Computed values

Gd2S3-type Sc$_{2}$O$_{3}$ was studied in r2SCAN, where its cell volume per atom equals 10.3 A^3/atom. Experimentally, Sc2O3 (Ia-3) has a volume of 11.92 Å³/atom (diffraction).
Cu$_{3}$BSe$_{4}$ (space group I-42m) was studied in r2SCAN, where its cell volume per atom equals 18.5 A^3/atom.
Within r2SCAN, Cd$_{2}$Au (space group P6$_{3}$/mmc) is found to have a cell volume per atom of 19.7 A^3/atom.
Within r2SCAN, Zr$_{4}$ScN$_{4}$ (space group C2/m) is found to have a cell volume per atom of 13.3 A^3/atom.
Within r²SCAN+rVV10, Sn$_{2}$CdBeSb$_{4}$ (space group I-42m) is found to have a cell volume per atom of 30.8 A^3/atom.
In$_{2}$Ag$_{2}$TeSe$_{3}$ (space group C2) was studied in r²SCAN+rVV10, where its cell volume per atom equals 29.0 A^3/atom.
Aurivillius-phase Ti$_{5}$Bi$_{4}$Sr$_{2}$O$_{18}$ (space group Aea2) was studied in r²SCAN+rVV10, where its cell volume per atom equals 12.4 A^3/atom.
Within r²SCAN+U+rVV10, ilmenite-type VCuO$_{3}$ (space group R-3) is found to have a cell volume per atom of 10.0 A^3/atom.
BiSc$_{2}$As (space group P6$_{3}$/mmc) was studied in r²SCAN+rVV10, where its cell volume per atom equals 23.5 A^3/atom.
CaBi2Te4 (space group R-3m) was studied in vdW-DF-cx, where its cell volume per atom equals 33.5 A^3/atom.
Within r2SCAN, NiPuC$_{2}$ (space group Amm2) is found to have a cell volume per atom of 12.7 A^3/atom.
TcNiDy$_{2}$O$_{6}$ (space group P2$_{1}$/c) was studied in r²SCAN+U, where its cell volume per atom equals 11.4 A^3/atom.
Within r2SCAN, AlCo$_{2}$Fe$_{2}$ (space group R-3m) is found to have a cell volume per atom of 11.6 A^3/atom.
Within r²SCAN+U+rVV10, Co$_{4}$Cu$_{3}$BiO$_{12}$ (space group Im-3) is found to have a cell volume per atom of 9.1 A^3/atom.
Al$_{3}$Fe$_{8}$ (space group R-3m) was studied in r2SCAN, where its cell volume per atom equals 12.1 A^3/atom.
Within r²SCAN+rVV10, wurtzite MgTe (space group P6$_{3}$mc) is found to have a cell volume per atom of 33.5 A^3/atom. Experiment gives MgTe (P63mc) a volume of 33.00 Å³/atom (diffraction).